Calculated properties

| formula | space group | case | method | remark | magnetic moment [μB per atom] | experiment |
|---|---|---|---|---|---|---|
| BiF2N2V | Cmmm, no. 65 | - | hybrid DFT (HSE06) | - | 0.3 | - |
| pyrolusite (manganese dioxide) | - | +2.4% biaxial strain in the (001) plane, other dimensions held | DFT (PBEsol) | - | 0.0 | - |
| Al3Co3MoTi | R-3m, no. 166 | - | SCAN | - | 0.6 | - |
| CaIrO3 | Cmcm | at 12 GPa | DFT (r2SCAN) | doubtful | 0.2 | CaIrO3 (Cmcm) at ambient pressure: saturation moment per atom 0.008 μB (polycrystal, 5 K, SQUID magnetometry) |
| lithium cadmium vanadate | P4_322, no. 95 | - | PBE+U | - | 0.0 | - |
| CeIn5Rh | P4/mmm, no. 123 | -3.6% biaxial strain in the (001) plane | DFT (PBE) | - | 0.1 | - |
| FeNiB2 | Amm2 | - | DFT (PBE) | - | 0.3 | - |
| Fe3Ga | Fm-3m | on the lattice of Fe3Si | DFT (PBEsol) | - | 1.4 | - |
| Co8MoNbTa2 | P3m1, no. 156 | -0.8% uniaxial strain along [0001] | DFT (PBEsol) | - | 0.4 | - |
| Cs2CuF6 | Fm-3m, no. 225 | -4.5% biaxial strain in the (001) plane | rSCAN | - | 0.1 | - |
| Pb2ZrRuO6 | P4mm | - | hybrid DFT (HSE06) | - | 0.2 | - |
| CePtSn | Pnma, no. 62 | - | DFT (PBEsol) | - | 0.1 | - |
| CuIn2O6Sn | P-6m2, no. 187 | - | LDA+U | - | 0.1 | - |
| O4TiV | Cm, no. 8 | +2% uniaxial strain along [010] | DFT (PBE) | - | 0.2 | - |
| FeIn2O6Ru | R3, no. 146 | - | DFT (r2SCAN) | doubtful | 0.4 | - |
| Hf2MoSi2Ti | P2_1/m, no. 11 | - | WC | - | 0.1 | - |